Q: What does PET-MAD-S 1.6 (machine-learned potential) give for hexagonal AlC4SiTi6 (P-6m2)?
A: The formation energy is -0.95 eV/atom.

Task: estimate the LDA result for SnBiSbTe4 (R3m).
Answer: formation energy -0.19 eV/atom

Task: estimate the r2SCAN result for monoclinic GeO4Si (C2) (remark: doubtful: it includes the strain energy of another functional's geometry).
Answer: formation energy -2.35 eV/atom

Q: What does PBEsol give for monoclinic AlCu2O4Sc (C2/m)?
A: The formation energy is -2.23 eV/atom.

Task: estimate the r2SCAN result for ScGe2SbTe5 (P3m1) (remark: doubtful: it includes the strain energy of another functional's geometry).
Answer: formation energy -0.43 eV/atom

Q: What does LDA give for cubic AlPV6 (Pm-3) (remark: doubtful: it includes the strain energy of another functional's geometry)?
A: The formation energy is -0.39 eV/atom.

Experiment gives HfPd3 (P63/mmc) a formation enthalpy of -354 kJ/mol.
Q: What does r2SCAN give for HfPd3 (R-3m)?
A: The formation energy is -0.87 eV/atom.

Q: What does PBEsol give for rhombohedral Co2FePd2 (R3m)?
A: The formation energy is 0.07 eV/atom.

Q: What does r2SCAN+D4 give for HgZn7Te8 (Pm) (remark: doubtful: it includes the strain energy of another functional's geometry)?
A: The formation energy is -0.50 eV/atom.

Q: What does LDA give for cubic BeCo2Ga (Fm-3m)?
A: The formation energy is -0.35 eV/atom.

Task: estimate the PBE result for hexagonal Pt2Zn3 (P6_3/mmc) (remark: doubtful: it includes the strain energy of another functional's geometry).
Answer: formation energy -0.27 eV/atom

In the lab, WN (δ, WC-type, P-6m2) shows a formation enthalpy of -24.5 kJ/mol (298 K).
Task: estimate the PET-OMat-S (machine-learned potential) result for hexagonal tungsten mononitride (P6_3/mmc).
Answer: formation energy 0.01 eV/atom

Task: estimate the MACE-MPA-0 (machine-learned potential) result for trigonal Pb3S2Se (P-3m1).
Answer: formation energy -0.55 eV/atom

Q: What does PBE give for A15 Ti3Ir (Pm-3n)?
A: The formation energy is -0.56 eV/atom.

Q: What does PBEsol give for Cr6GaPb (Pm-3)?
A: The formation energy is 0.27 eV/atom.

Q: What does MACE-MPA-0 (machine-learned potential) give for orthorhombic HfTe4Ti (Cmmm)?
A: The formation energy is -0.64 eV/atom.

Task: estimate the PBEsol+D3(BJ) result for Mg3SeTe2 (Imm2) (remark: doubtful: it includes the strain energy of another functional's geometry).
Answer: formation energy -0.88 eV/atom

Q: What does LDA give for Ruddlesden-Popper Ba2ZrO4 (I4/mmm) (remark: doubtful: it includes the strain energy of another functional's geometry)?
A: The formation energy is -3.60 eV/atom.

Task: estimate the r2SCAN+D4 result for cubic In3Te4 (Fd-3m) (remark: doubtful: it includes the strain energy of another functional's geometry).
Answer: formation energy -0.35 eV/atom

Task: estimate the PBE+D3 result for Mg3B2S6 (Pnnm) (remark: doubtful: it includes the strain energy of another functional's geometry).
Answer: formation energy -1.15 eV/atom

Task: estimate the r2SCAN result for In2Cd3SnO8 (Cm).
Answer: formation energy -1.52 eV/atom

Q: What does PBEsol give for orthorhombic CuInSn (Amm2)?
A: The formation energy is 0.06 eV/atom.

Task: estimate the PBE result for cubic C4SiSn3 (P-43m) (remark: doubtful: it includes the strain energy of another functional's geometry).
Answer: formation energy 0.56 eV/atom

Q: What does MACE-MPA-0 (machine-learned potential) give for trigonal AsCu3Li3P (P3m1)?
A: The formation energy is -0.36 eV/atom.

Q: What does MACE-MPA-0+D3(BJ) (machine-learned potential) give for MgGeN2 (R3m)?
A: The formation energy is -0.55 eV/atom.

Task: estimate the PBE result for orthorhombic AlAsInP (Pmm2).
Answer: formation energy -0.38 eV/atom

Q: What does PBE give for rhombohedral BrCu2P (R3m)?
A: The formation energy is -0.02 eV/atom.

Task: estimate the PW91 result for hexagonal Fe3Mn (P-6m2) (remark: doubtful: it includes the strain energy of another functional's geometry).
Answer: formation energy 0.14 eV/atom

Task: estimate the LDA result for monoclinic Ge2PdW (P2_1).
Answer: formation energy -0.11 eV/atom

Task: estimate the PBEsol result for orthorhombic Mn3Sn2V3 (Amm2).
Answer: formation energy 0.00 eV/atom

Q: What does revPBE give for Ca3SiS (P3m1)?
A: The formation energy is -0.85 eV/atom.

Task: estimate the r2SCAN result for rhombohedral GeO8Si3 (R3m).
Answer: formation energy -2.64 eV/atom